First-principles data

When B2 PdCu is calculated with sX-LDA, the theoretical band gap is 0.00 eV. When PdCu (Pm-3m) is measured, the band gap is 0 eV (metallic, no gap).

When Ba1 Rh3 Sn2 (No. 191) ((11-20) in-plane biaxial strain of -2%) is calculated with r²SCAN+SOC, the volume per atom is 20.7 Å³ per atom.

When Ni1 Pd1 S6 Sn2 (No. 8) is calculated with BEEF-vdW, the conduction-band effective mass is 0.50 m₀.

We ran mBEEF on TiFe4Zn (F-43m) (remark: doubtful) and found that its net spin moment is 1.06 Bohr magnetons per atom.